## ferroelectric orthorhombic ZrO2, substitutional fluorine on the oxygen site, on the 4a site with 3 Zr + 1 O neighbours at a mean 2.23 Å
r²SCAN with HSE06 band edges + a polaron self-interaction correction results
remark: the host's gap may be too narrow; this method missed its lab check
(0/1+) level relative to the valence band maximum: 4.92 eV
(0/1+) level's depth below the conduction band minimum: 0.58 eV

## dissociation of [Ca(NH3)(H2O)7]²⁺ into [Ca(NH3)(OH)(H2O)4]⁺, H⁺ and 2 H2O in water
ωB97M-V/SMD//B3LYP-D4 with no outer waters and a literature proton hydration energy results
remark: this method missed its lab check; the method's mean absolute error on like measurements is 4.1 log units
negative base-10 logarithm of the acid dissociation constant at 25 °C: 13.0
ΔrG⦵(25 °C): 74.3 kJ/mol

## orthorhombic TaBr5 (Pnma)
rev-vdW-DF2 results
average volume per atom: 31.6 Å3/atom
expt.: TaBr5 (C2/m): volume 31.43 Å³/atom (293 K, diffraction)

## CO2 adsorbed on Si0.5Ge0.5(100)-(2×1), with one H on each dimer atom, coverage 0.82 per nm², intact
r²SCAN+rVV10 results
remark: one random arrangement of the alloy
net Bader charge of the adsorbate: -0.03 e
VL shift upon adsorption: 0.03 eV

## Al(C2H5)I2* dissociation to Al(C2H5)I* + I* on the (110) face of the γ phase of TiAl, Al-terminated
RPBE//rev-vdW-DF2 results
remark: this method puts whole depositions too far uphill
surface reaction energy ΔE, each adsorbate in its own cell: -0.07 eV

## adsorbate-free W(110), surface W atom (bonded to 10 W, and to C of the adsorbate; 0.1 Å above the adsorbate-free surface's top heavy atom) beside intact adsorbed MeCHO, coverage 0.88 per nm²
r²SCAN on r²SCAN+rVV10 geometries results
initial-state Bader charge of W (no core hole): 0.17 e
Bader charge on W in the core-hole state, including the charge of the hole: -0.40 e

## H-terminated Ge(100)-(2×1) (one H per dimer atom), etch step F2(g) → F (on a further Ge) + F (on the site's own Ge), with none of the surface's bonds parted (the first reaction of F2 near the Ge-Ge back bond of (*Ge)2GeF2; once the site has reacted with 1 HF), 1.28 nm² cell
HSE06-D3(BJ)//r²SCAN+rVV10 results
remark: its k-points omit Γ, so the gap may be too wide
calculated initial thin-slab band gap including surface states: 1.83 eV
vacuum-referenced highest occupied eigenvalue of the slab prior to the step: -5.45 eV
vacuum-aligned LUMO level of the starting slab: -3.62 eV

## interstitial H near the interface of monoclinic HfO2(001) on amorphous SiO2, 0.5 Å into the amorphous SiO2 from interface 1, bonded to 1 O at charge +1, bonded to 2 Hf at charge -1, Fermi level at the VBM of monoclinic HfO2, against H2 molecules
hybrid DFT (HSE06) results
remark: one site in one model; the H stays a proton, with its electrons on the stack's own atoms; not checked against measurements
defect formation energy E_f for q = 0: 1.59 eV

## carbon-doped oxide (SiCOH) with two CH3 for every three Si (amorphous Si27C18O45H54 model), reaction Si-CH3 + HBr → Si-Br + CH4 of one molecule with one Si-CH3 bond, at one 1.83 Å bond picked as typical, with the attacked Si bonded to 3 O and 1 C, and the leaving C to 3 H and 1 Si at angles of 109°, 110° and 113° to the bond
rev-vdW-DF2 on r²SCAN+rVV10 geometries results
remark: not checked against measurements; the glass is a bond-switching model
energy of the pre-reaction complex relative to the gas-phase molecule and the bare glass: -0.40 eV

## amorphous In-Ga-Zn oxide (In:Ga:Zn = 2:2:1), Zn atom (bonded to 5 O; 2.47 Å from the defect) at interstitial H (charge -1; as a hydroxyl; nearest metals Zn at 2.5 Å, Ga at 2.5 Å, In at 2.8 Å, Zn at 2.8 Å and In at 3.0 Å)
LAK on r²SCAN geometries results
remark: such values missed their lab check; a learned potential made the glass; metals trap two of the electrons, and in HSE06 such forms are almost never as stable as charge +1
⁶⁷Zn C_Q: 11.3 MHz

## monoclinic HfO2, substitutional carbon on the oxygen site, threefold O site, charge -2, no free-carrier scattering, 1e20 defects/cm³, axes a < b < c
HSE06 (partly with r²SCAN force constants) + T-matrix and Boltzmann transport results
remark: the same calculation in r2SCAN missed its lab check on dopants that give free carriers; the defect's scattering is probably a little low; the host's anharmonic force constants fit less well than usual
lattice thermal conductivity κ_lat in the [100] direction at room temperature: 11.1 W/(m·K)
κL along b at room temperature: 12.1 W/(m·K)
lattice contribution to the thermal conductivity normal to both the a and b axes at room temperature: 9.59 W/(m·K)

## gaseous tetraethylgermane (GeEt4), C atom (bonded to 3 H and C; one of 4 alike), isolated molecule
r²SCAN ΔSCF on r²SCAN+rVV10 geometries results
C 1s BE (vs. E_vac, one-point calibration to experiment): 290.36 eV
C 1s core-level shift with respect to C bound to 4 H atoms in gaseous CH4: -0.48 eV
C 1s initial-state shift vs. C bound to 4 H in CH4(g): 0.28 eV
final-state relaxation contribution to the C 1s chemical shift from carbon bonded to 4 hydrogen atoms in the free CH4 molecule: -0.76 eV

## cubic Al3Sc (Pm-3m), substitutional sulfur on the aluminum site
RPBE + defect scattering theory results
remark: not checked against measurements
dilute-limit defect resistivity per at.%: 19.5 μΩ cm per at.%

## the Ca adatom on Ca-terminated C15 Al2Ca(111), top atoms shifted to the lowest form found in the cut's own cell
DFT (r2SCAN) results
remark: not checked against measurements; uses lower magnetic states in which it wasn't relaxed; this form of the face wouldn't be stable in equilibrium
harmonic TST rate prefactor ν0: 1.7 THz
saddle-point unstable-mode frequency (absolute value): 0.7 THz

## gaseous C2F3Cl, name: chlorotrifluoroethylene
PBE0-D3(BJ)//ωB97X-D3(BJ) results
first vertical ionization energy: 9.91 eV
adiabatic ionization energy (AIE): 9.42 eV

## adsorbate-free Ru(0001), surface Ru atom (bonded to 9 Ru, and to N of the adsorbate; 0.1 Å above the adsorbate-free surface's top heavy atom; one of 2 alike) beside intact adsorbed Sn(NMe2)4, coverage 0.99 per nm²
r²SCAN on r²SCAN+rVV10 geometries results
remark: partly dissociated, with a bond stretched by over 18%; at best metastable, as a reacted form is lower
initial-state Bader charge of Ru (no core hole): 0.17 e
Bader charge on Ru in the core-hole state, including the charge of the hole: -0.13 e

## the gas-phase dissociative ionization e⁻ + Li(OAc) → Li⁺ + OAc + 2 e⁻
PBE0-D3(BJ)//ωB97X-D3(BJ) results
remark: not checked against measurements
Eth (thermochemical, 0 K): 10.46 eV

## product complex of the gas-phase ligand exchange SiHCl3 + Al(N(CH3)2)3 → SiCl3N(CH3)2 + AlH(N(CH3)2)2, singlet
PW6B95-D3(BJ)//ωB97X-D3(BJ) results
remark: not checked against measurements
298 K enthalpy referenced to the isolated reactants: -57.2 kJ/mol

## Pt/arsenene (adatom on a free-standing β-phase monolayer)
rev-vdW-DF2 results
stable charge state at midgap Fermi level: 0.00 e

## shorted MIM capacitor with a wurtzite Al0.67Sc0.33N(0001) dielectric and Al(111) electrodes, 8 cation planes thick, ordered alloy with zigzag chains of the rarer cation, fcc Al strained to fit the film, abrupt single-domain model, with 1/3 F added for each outermost cation at its top interface, polarized toward the top interface
TASK on r²SCAN+rVV10 geometries results
remark: not checked against measurements; an electrode reconstructed; an electrode reconstructed in the reference capacitor
change in the top electron barrier on going from the stoichiometric to the off-stoichiometric interface: -0.47 eV

## interstitial N atom in a symmetric Pt(111)/amorphous HfO2/Pt(111) structure, 0.9 Å from the electrode's outer plane at interface 1, 9.9×10¹³ per cm²
DFT (r2SCAN) results
remark: one site in one model
defect-induced gain in Bader electrons of the electrode: -0.92
length of the shortest bond formed by the N atom, with Pt: 1.96 angstrom
net Bader charge of the N atom: -0.94 e

## Al2O3-covered GaN(0001), Ga atom (bonded to 3 N at 1.99 to 2.03 Å and 1 Al at 2.69 Å; 1.6 Å from the defect's centre; 0.7 Å into the GaN from the interface at the Ga face (0001) of GaN) at an O vacancy (charge 0; 0.8 Å into the amorphous Al2O3 from the interface at the Ga face (0001) of GaN) in a stack
HSE06 ΔSCF results
remark: atoms' shifts narrowly missed their lab check; one small model of the interface; the glass has partly ordered
ΔBE(Ga 2p) vs. the interior average of defect-free GaN: -0.43 eV

## gas-phase dissociative electron attachment e⁻ + EtOH → OEt⁻ + H, parent molecule: ethanol
PBE0-D3(BJ)//ωB97X-D3(BJ) results
remark: not checked against measurements
Eth (thermochemical, 0 K): 2.70 eV

## N-for-O substitution in amorphous In-Zn oxide with 1 In to every 2 Zn, at an O site originally bonded to Zn at 1.95 Å, Zn at 1.98 Å, In at 2.17 Å, In at 2.28 Å
HSE06 (relaxed in HSE06) results
remark: a learned potential made the glass; not checked against measurements, and a related check on crystals missed; one site in one model
V_O filling energy per ½N2 (charge 0 vacant, -1 occupied, εF at the CBM, negative if energy is released): 1.47 eV
V_O filling energy per ½N2 (charge +2 vacant, -1 occupied, εF at the CBM, negative if energy is released): 3.38 eV

## amorphous InGaZnO4 bearing 6.9 OH groups per square nanometer, O atom (in HMgO; bonded to H and Mg, and to Zn of the surface) of the adsorbed product of the step O-Mg(C5H5)* + H2O → O-Mg(OH)* + CpH (earlier: MgCp2 binds at O-H and loses Cp as CpH), coverage 0.86 per nm²
PBEsol ΔSCF on r²SCAN+rVV10 geometries results
remark: its lab check passed, but had no case like this; one small patch, and a learned potential made the glass; the surface is metastable, as it has a lower form; the product may have lower forms
O 1s XPS binding energy referred to the vacuum level of the surface before adsorption and calibrated to a single measured peak: 536.10 eV
ΔEB(O 1s) relative to the substrate line: 1.46 eV

## first transition state in the aqueous cleavage of the Si-N bond of Si(NHSiH3)(NH2)2-NH2 (a cluster model of silicon nitride) by acid hydrolysis with H3O⁺, 3 further explicit waters, etchant at 1 mol/L, associative path; at this point: Si-O forms
B3LYP-D4/C-PCM results
Si(central)–N(leaving) bond length: 1.900 angstrom
magnitude of the imaginary wavenumber: 99 cm-1
interatomic distance r(Si-O) for the developing bond: 2.449 angstrom
angle between the incoming and leaving groups at the reaction center: 174 deg

## CuAu-I ordered In0.5Ga0.5As, substitutional cobalt on the gallium site, an ordered alloy, in its lowest form at each charge
DD-r²SCAN results
remark: not checked against measurements
relaxation volume (charge state -1, electron reservoir at the VBM): -3.8 Å^3
trace of the relaxation volume tensor for q = -1, EF at the CBM: -19.7 Å^3
formation energy shift per percent of tensile biaxial (001) strain, q = -1, at EF = EV: 41 meV/%
uniaxial-stress strain coefficient of the formation energy along [100], indexed in the tetragonal cell, tensile strain positive, q = -1, Fermi energy at the valence-band edge: 20 meV/%

## HfN (Fm-3m), dissolved Ag, rich limits set by the pure elements or spontaneous vacancies, ignoring other compounds
optB86b-vdW on r²SCAN geometries results
remark: the same calculation in r2SCAN missed its lab check
Hf-rich equilibrium activation enthalpy of diffusion via V_Hf, with its most stable site as the zero of energy: 5.27 eV
Hf-rich equilibrium activation enthalpy of diffusion via V_N, with its most stable site as the zero of energy: 4.12 eV
N-rich equilibrium activation enthalpy of diffusion via V_Hf, with its most stable site as the zero of energy: 3.61 eV
N-rich equilibrium activation enthalpy of diffusion via V_N, with its most stable site as the zero of energy: 9.09 eV

## m-phase ZrO2 (P21/c), Al dopant at 6.25% of cation sites, O vacancies at 1.56% (charge-compensating) and 3.12% (uncompensated) of O sites, stress-free, one quasi-random Zr30Al2O61 cell
r²SCAN+rVV10 results
mass density ρ: 5.655 g/cc
effective polar-mode frequency: 357 cm-1

## rutile TiO2 with 2 Al for Ti and 1 O vacancy in 16 formula units, lowest arrangement found, (101) film clamped to the lattice of SnO2, space group P1
DD-PBE0 on r²SCAN+rVV10 geometries results
remark: not checked against measurements; the rutile cell can't hold a distortion that may lower it; for one orientation of the dopants
calculated electronic band gap: 3.63 eV

## thermal atomic layer deposition of MoSi2 from Mo(PF3)6 followed by SiH3N(CH3)2 on the Si-terminated (112) surface of tetragonal MoSi2, doses: 10 Pa for 2 s then 100 Pa for 10 s, with 5 s purges
a mean-field microkinetic model on r²SCAN+rVV10//rev-vdW-DF2 (worse than guessing on published processes) results
remark: this model missed its lab check; saturation is unsure, as dense layers rebuild the surface; no growth of MoSi2; that may be false, as this functional puts deposition too far uphill
net growth per cycle (GPC) of Mo at 200 °C: 0.00 atoms/nm²
net growth per cycle (GPC) of Si at 200 °C: 0.00 atoms/nm²
net growth per cycle (GPC) of Mo at 300 °C: 0.00 atoms/nm²
net growth per cycle (GPC) of Si at 300 °C: 0.00 atoms/nm²
net growth per cycle (GPC) of Mo at 400 °C: 0.00 atoms/nm²
net growth per cycle (GPC) of Si at 400 °C: 0.00 atoms/nm²

## Mo(110), with half a layer of O in threefold hollows (2×1), C atom (bonded to O and Co, and to 3 Mo of the surface; one of 2 alike) of intact adsorbed CoCp(CO)2, coverage 0.89 per nm²
r²SCAN+rVV10 results
length of the C–O bond: 1.31 angstrom
length of the C–Co bond: 1.78 angstrom
shortest C–Mo_surf bond distance: 2.23 angstrom
largest C(adsorbate)–Mo(surface) bond distance: 2.30 angstrom
height above the topmost non-hydrogen atom of the adsorbate-free surface: 0.4 angstrom